Computed values

Hf2TiVO8 [P-1]
functional: PET-OMat-S (machine-learned potential)
volume: 11.6 Å3/atom

orthorhombic MoB
functional: WC
remark: doubtful: it includes the strain energy of another functional's geometry
formation enthalpy: -0.53 eV per atom
experiment: MoB (I41/amd): formation enthalpy = -104 kJ/mol (at 298 K)

Ru [Fm-3m, no. 225], neutral V_{Ru}, 27-atom cell, from the pure elements
functional: MACE-MPA-0 (machine-learned potential)
ΔE_f: 2.69 eV

WMoTe4 [Pmn21], sheet, 1 layer
functional: PBE+D3(BJ)
vacuum work function: 4.42 eV

VNi2, (010)-cut slab, about 7 Å thick, with Mo for the outermost V
functional: GGA-PBE
vacuum work function: 4.56 eV

LaScNb2O8 [I-4, no. 82], neutral Cu_{i}, 24-atom cell
functional: GGA-PBE
remark: doubtful
maximum local spin moment: 0.420 μ_B

Ga2AlN3 [Cmc2_1, no. 36]
functional: PBE+D3(BJ)
computed widest DOS gap near the Fermi level E_F: 2.660 eV
computed occupied-unoccupied gap: 2.660 eV
experiment: Ga2AlN3 (alloy, P63mc): band gap = 4.09 eV (film, photoluminescence peak)

TiPd2Zn [P4/mmm, no. 123]
functional: GGA-PBEsol
unit cell dimension a: 3.218 Å
cell length c: 5.616 Å

(0001) ilmenite CoTiO3 surface, 9.2 Å film
functional: GGA-PBEsol
vacuum work function: 4.78 eV

Si4C3Ge [P-4m2, no. 115], neutral Si_{Ge}, 32-atom cell
functional: r²SCAN
electronic DOS in a window of about ±0.4 eV centered on the Fermi energy: 0.138 states/eV per atom

Ni3RhCu2Al2 [Fmm2, no. 42]
functional: r²SCAN
electronic DOS in a window of about ±0.4 eV centered on the Fermi energy: 0.653 states/eV per atom

CdHgZnTe3 [P3m1, no. 156]
functional: r²SCAN
unit cell dimension a: 4.531 Å
cell length c: 11.16 Å

(100) ZrTiSi2 surface [P2_1/m, no. 11], 5.1 Å film
functional: r²SCAN
remark: doubtful: it includes the strain energy of another functional's geometry
specific surface energy: 1.86 J/m^2

Sb4Se3Te3 [C2/m]
functional: GGA-PBEsol
volume: 29.4 Å3/atom

(11-20) BaAu2 surface [P6/mmm, no. 191], 7.2 Å film
functional: r²SCAN
vacuum work function: 3.12 eV

Mo4S7Se [P3m1, no. 156], neutral V_{Mo} (site 1 of 4), 48-atom cell
functional: PBE+D3(BJ)
remark: doubtful: the moment doesn't fit the electron count, so bands are partly filled on this k-mesh
computed occupied-unoccupied gap: 0.000 eV

ZrTa4C5 [C2/m, no. 12], Mo_{Ta} (site 2 of 2), 1 in 12
functional: GGA-PBE
remark: doubtful: it includes the strain energy of another functional's geometry
ΔE_sub: 1.49 eV

(10-10) Nb2C surface [P-3m1, no. 164], 8.1 Å film
functional: MACE-MPA-0 (machine-learned potential)
specific surface energy: 2.71 J/m^2

CsRbSnI6 [F-43m]
functional: GGA-PBEsol
B_0: 12 GPa

CsSrBr2Cl [Pm]
functional: GGA-PBEsol
volume: 39.4 Å3/atom

VNbO4 [P21/c]
functional: GGA-PBEsol
formation enthalpy: -2.56 eV per atom

Ga2AlP3 [C222], Sn substituting for Ga (site 1 of 3), 1 in 8
functional: rSCAN
computed widest DOS gap near the Fermi level E_F: 1.560 eV
computed occupied-unoccupied gap: 0.000 eV

TaWMo, (010)-cut slab, about 14 Å thick (on the ordered crystal's own axes), with Re for the outermost Mo
functional: GGA-PBE
vacuum work function: 4.66 eV

(110) B2 RuSi surface, 10.2 Å film
functional: GGA-PBE
computed band gap: 0.00 eV
experiment: bulk RuSi (P213): band gap = 0.31 eV (activated resistivity)